First-principles data

r2SCAN meta-GGA gives PbLu$_2$O$_4$ [Cmcm, no. 63] a volume of 14.5 Å³ per atom.

r2SCAN+U predicts that SrFe2F6 [C2/c] has a volume of 14.8 Å³ per atom.

optB86b-vdW gives yttrium(III) fluoride [P6$_3$/mmc, no. 194] a volume of 14.1 Å³ per atom. Measurements on YF3 (Pnma) find a volume of 11.95 Å³/atom (diffraction).

r2SCAN meta-GGA predicts that AlGe$_2$TaO$_6$ [R3, no. 146] has a volume of 14.6 Å³ per atom.

DFT (PBE) gives TlCoS$_2$ [R$\bar{3}$m, no. 166] a volume of 19.2 Å³ per atom.

r2SCAN+rVV10 gives Cs$_2$CuZn$_2$Se$_4$ [Ibam, no. 72] a volume of 27.6 Å³ per atom.

r2SCANh gives Mg4Nb2O9 [P-3c1] a volume of 10.7 Å³ per atom. Experiment gives Mg4Nb2O9 (P-3c1) a volume of 10.79 Å³/atom (diffraction).

r2SCAN meta-GGA gives KCuCoSe2 [Cccm] a volume of 22.0 Å³ per atom.

r2SCAN+U predicts that Rb$_2$GaTiCl$_6$ [C2/m, no. 12] has a volume of 32.4 Å³ per atom.

DFT (PBE) gives NiPdPt [Imm2, no. 44] a volume of 14.1 Å³ per atom.

r2SCAN meta-GGA gives Eu3Ga2 [C2/c] a volume of 28.5 Å³ per atom. In the lab, Eu3Ga2 (C2/c) shows a volume of 30.24 Å³/atom (diffraction).

r2SCAN meta-GGA gives K$_2$MnN$_2$H$_2$ [Ibam, no. 72] a volume of 14.4 Å³ per atom.

r2SCAN+rVV10 gives KZnSb$_2$ [P4/nmm, no. 129] a volume of 29.1 Å³ per atom.

r2SCAN meta-GGA predicts that TaNbW$_2$B$_4$ [Pmm2, no. 25] has a volume of 10.8 Å³ per atom.

r2SCAN+D4 gives PCl$_6$ [I4/m, no. 87] a volume of 35.6 Å³ per atom.

DFT (PBE) gives YFe$_2$B$_2$ [I4/mmm, no. 139] a volume of 12.3 Å³ per atom.

r2SCAN+U predicts that manganese(II) selenite [Cc, no. 9] has a volume of 13.1 Å³ per atom. Measurements on MnSeO3 (P21/c) find a volume of 14.76 Å³/atom (293 K, diffraction).

r2SCAN+rVV10 predicts that PaCI [Pmmn] has a volume of 28.4 Å³ per atom.

r2SCAN meta-GGA predicts that GdOs3B [P63/mmc] has a volume of 15.4 Å³ per atom.

r2SCAN+U predicts that NaCo₅O₆ [P1, no. 1] has a volume of 12.3 Å³ per atom.

r2SCAN meta-GGA gives LiMg$_2$AlF$_8$ [Cmm2, no. 35] a volume of 10.3 Å³ per atom.

r2SCAN meta-GGA gives KSrTaO4 [Cmcm] a volume of 14.6 Å³ per atom.

r2SCAN meta-GGA gives thallium(I) hexafluoroantimonate [C2, no. 5] a volume of 20.3 Å³ per atom.

r2SCAN+rVV10 gives LaYAg2Te4 [P-3m1] a volume of 29.6 Å³ per atom.